Calculated properties

Ga4Al2P5Sb (space group P3m1) / HLE17 / calculated Eg: 0.21 eV
CrNi3Zn2 (space group P4/mmm) / PBEsol / calculated Eg: 0.00 eV
NaGaSe2 (space group I-42d) / HSE06 / calculated Eg: 2.82 eV
ordered Mg0.5Hg0.5SnSe2 (space group P2/m) / HSE06 / calculated Eg: 0.00 eV
CsLi2Sb (space group Pmmn) / DD-r2SCANH+SOC / calculated Eg: 1.87 eV
Ca4Pt (space group P2/m) / PBEsol+SOC / calculated Eg: 0.00 eV
zincite (zinc oxide) / HSE06 / calculated Eg: 2.53 eV; vs experimental value: band gap 3.37 eV (300 K)
cubic hafnium(IV) nitride (space group I-43d) / r2SCAN+D3(BJ) / calculated Eg: 1.36 eV; vs experimental value: band gap 2.05 eV (soft X-ray absorption and emission spectroscopy)
ordered WSi0.25Ge1.75 (space group Imm2) / HSE06 / calculated Eg: 0.00 eV
cubic Laves phase TaCr2, [111] axis strained uniaxially by +1% / MN12-SX / calculated Eg: 0.00 eV
NbCuAl (space group P4/nmm) / PBEsol / calculated Eg: 0.00 eV
TlCu3S2 (space group P-3m1), in the KCu3S2 lattice / DSH / calculated Eg: 2.41 eV
IrPdCuGa (space group F-43m), at 2.5 GPa / HSE12s / calculated Eg: 0.00 eV
KAlS3 (space group Cmc2_1) / BEEF-vdW / calculated Eg: 1.27 eV
La2P (space group I41/amd) / HSE06 / calculated Eg: 0.00 eV
Ag2ScGaSSe3 (space group P1) / r2SCANh / calculated Eg: 2.53 eV
HfZrCN (space group I4_1md) / HSE06 / calculated Eg: 0.00 eV
Cs2NaInH6 (space group Fm-3m) / evGW@r2SCAN / calculated Eg: 3.77 eV
delafossite CuInO2 (space group R-3m), +0.5% uniaxial strain along [0001] / GW (G0W0@PBEsol) / calculated Eg: 1.41 eV
Zr2TiSn (space group P4/mmm) / HISS / calculated Eg: 0.00 eV
herzenbergite (tin monosulfide), +2% biaxial strain parallel to (100), zero out-of-plane strain / HSE06 / calculated Eg: 1.73 eV; vs experimental value: unstrained SnS (Pnma): band gap 1.01 eV (powder, diffuse reflectance spectroscopy)
antimony telluroiodide (SbTeI) (space group P3m1) / DSH / calculated Eg: 1.24 eV; vs experimental value: SbTeI (phase not stated): optical gap 1.25 eV (along c, light polarised E parallel to c)
YCo2Si2 (space group I4/mmm) / PBEsol+DMFT / calculated Eg: 0.00 eV
VNb5N6 (space group P-62m) / HSEsol / calculated Eg: 0.00 eV
PdSnTe4 (space group C2/m), in the PdSnSe4 lattice / rev-vdW-DF2 / calculated Eg: 0.00 eV
KScO2 (space group P4/nmm) / B1WC / calculated Eg: 5.10 eV
NbZn2Mg (space group P4/mmm), in the NbZn2Al lattice / HSE06 / calculated Eg: 0.00 eV
ordered Ge0.3Si0.7 (space group R3m) / r2SCAN / calculated Eg: 0.68 eV; vs experimental value: Ge0.3Si0.7 (alloy, amorphous): optical gap 1.5 eV (film, hydrogenated amorphous alloy)
ZnAl2O4 spinel (space group Fd-3m), -2.25% uniaxial strain along [111], other dimensions held / r2SCAN+D3(BJ) / calculated Eg: 4.88 eV
YAuNiGe2 (space group I-4m2) / HSE06 / calculated Eg: 0.00 eV
hexagonal close-packed ruthenium, [0001] axis strained uniaxially by +1.5% / HSE06 / calculated Eg: 0.00 eV; vs experimental value: unstrained Ru (P63/mmc): band gap 0 eV (a metal, no gap)
SrCaRuH6 (space group F-43m) / HSE06 / calculated Eg: 3.80 eV